First-principles data

formula; symmetry; observed; method; result
B20 RuGe; -; -; DFT (LDA); "Voigt–Reuss–Hill shear modulus 88.23 GPa; E_Hill 231.6 GPa; elastic constant C11 278.2 GPa; elastic constant C12 170.0 GPa; elastic constant C44 122.5 GPa; ν_H 0.313"
zincblende InAs; F-43m, #216; volume 27.79 Å³/atom (diffraction); DFT-PBEsol; V/N 28.3 Å³/atom